Calculated properties

compound	space group	system	lab value	method	result
rock-salt tantalum(IV) carbide	Fm3̄m	under biaxial strain of -2.4% in the (111) plane	unstrained TaC (Fm-3m): volume = 11.04 Å³/atom (diffraction)	MS-B86bl	average volume per atom 10.7 Å³/atom
trigonal Mg₂Y₃Sn	P3̄m1	-	-	r²SCAN	formation energy from the elements -0.40 eV/atom